Calculated properties

1. magnesium platinum telluride (MgPtTe) (No. 216), (100) face: r2SCAN+rVV10 WF 4.20 eV
2. Ta2Mn2Fe2Si5 (Ibam), double counting: fixed, kelvin: 600: PBEsol+DMFT at 600 K with a fixed double counting, paramagnetic Eg (DMFT, paramagnetic) 0.0 eV, correlation-induced mass enhancement calculated with DMFT 1.70, DMFT Sommerfeld coefficient per mole of formula units 51.4 mJ/(mol K²), largest long-lived local moment along one axis in paramagnetic DMFT 0.80 Bohr magnetons, maximum DMFT instantaneous local moment √⟨m_z²⟩ 2.09 Bohr magnetons
3. nickel copper gold selenide (NiCuAuSe) (No. 65): r2SCAN+rVV10 maximum on-site magnetic moment 0.60 Bohr magnetons, net magnetization 0.00 T, abs(P(EF)) 0.00 %, min(E_non-FM) − EFM -31 meV per magnetic atom
4. wurtzite magnesium telluride: the relaxation of a second structure type (r2SCAN+rVV10) DFT bandgap shift ΔEg on going to the rocksalt phase -2.17 eV, change in volume ΔV/V0 upon conversion to the B1 (rock salt) phase -22.2 %
5. yttrium gold fluoride (YAuF₆) (No. 128): r2SCAN+rVV10 formation energy per atom -2.84 eV per atom
6. AsTeO₄Br (No. 62): r2SCAN+rVV10 formation energy per atom -1.05 eV per atom
7. Li4Ni3Pd3Nb2O16 (Cm): r2SCAN+U calculated energy band gap 0.85 eV
8. Zn₇Be₇Se₁₀S₄ (No. 9): HSE06 hybrid DFT calculated direct band gap 3.64 eV
9. mercury rhenium chloride (HgReCl₆) (No. 148): r2SCAN+rVV10 bulk modulus K 36 GPa
10. silver iron zirconium oxide (Ag₂Fe₂ZrO₅) (No. 1): r2SCAN+U mean atomic volume 12.7 Å³ per atom
11. barium lanthanum tantalum oxide (Ba₂LaTaO₆) (No. 225): HSE06 hybrid DFT calculated energy band gap 4.97 eV
12. Pr₂Cd₆O₈(O₂) (No. 2): r2SCAN meta-GGA (remark: 4f moments left out) magnetic moment per atom 0.00 Bohr magnetons per atom
13. cobalt palladium zirconium oxide (CoPd₂ZrO₆) (No. 193): r2SCAN+U formation energy per atom -1.40 eV per atom
14. trirutile cobalt tantalate: r2SCAN+U mean atomic volume 11.5 Å³ per atom; vs experiment: volume = 11.43 Å³/atom (diffraction)
15. magnesium molybdenum selenide (Mg₂MoSe₃) (No. 1): r2SCAN+rVV10 mean atomic volume 21.3 Å³ per atom
16. bismuth gallium oxide (BiGa₃O₆) (No. 36): PET-MAD, harmonic, on a structure that the potential relaxed and DFT didn't frequency of the softest zone-centre optic mode with a machine-learning interatomic potential (negative when imaginary) 49 cm⁻¹, ML-potential frequency of the top Gamma-point phonon excluding the LO shift 871 cm⁻¹, MLIP-predicted frequency of the softest cell-doubling mode (negative for an unstable mode) 26 cm⁻¹, most negative phonon frequency (MLIP, 0 if no imaginary modes) 0 cm⁻¹, upper limit of the phonon spectrum predicted by an ML potential 877 cm⁻¹, average vibrational frequency calculated with a machine-learned force field 355 cm⁻¹